1. Ba2TiSnO6 [Fm-3m, cubic], ε_biax = -1.5% in the (001) plane: PBEsol (remark: without LO-TO splitting) top optical phonon 782 cm⁻¹
2. Y3BiO6 [R-3, rhombohedral]: PBEsol (remark: without LO-TO splitting) top optical phonon 566 cm⁻¹
3. MnAuIn [I4mm, tetragonal]: PET-OMat-S (machine-learned potential) (remark: without LO-TO splitting) top optical phonon 180 cm⁻¹
4. PtAgCuAl [Pmmm, orthorhombic]: PET-OMat-S (machine-learned potential) (remark: without LO-TO splitting) top optical phonon 237 cm⁻¹
5. B6NSb5 [Pmm2]: PET-OMat-S (machine-learned potential) (remark: without LO-TO splitting) top optical phonon 890 cm⁻¹
6. AgPtAu6 [I4/mmm, tetragonal]: EAM (force field) (remark: without LO-TO splitting) top optical phonon 156 cm⁻¹
7. FeCo2Ni [I-4m2, tetragonal]: SevenNet-0 (machine-learned potential) (remark: without LO-TO splitting) top optical phonon 231 cm⁻¹
8. 3C-SiC: r2SCAN (remark: without LO-TO splitting) top optical phonon 798 cm⁻¹ [expt.: highest zone-centre phonon 797.5 cm⁻¹ (3C (zinc blende), 292 K, FTIR reflectance)]
9. LiCd2AlTe4 [I-42m, tetragonal]: MACE-MPA-0+D3(BJ) (machine-learned potential) (remark: without LO-TO splitting) top optical phonon 335 cm⁻¹
10. TiPt2Al [P4/mmm, tetragonal]: PBEsol (remark: without LO-TO splitting) top optical phonon 345 cm⁻¹
11. AlPSSe3 [P1, triclinic]: MACE-MPA-0+D3(BJ) (machine-learned potential) (remark: without LO-TO splitting) top optical phonon 458 cm⁻¹
12. Bi6Se5 [C2/m]: PET-MAD-S 1.6 (machine-learned potential) (remark: without LO-TO splitting) top optical phonon 141 cm⁻¹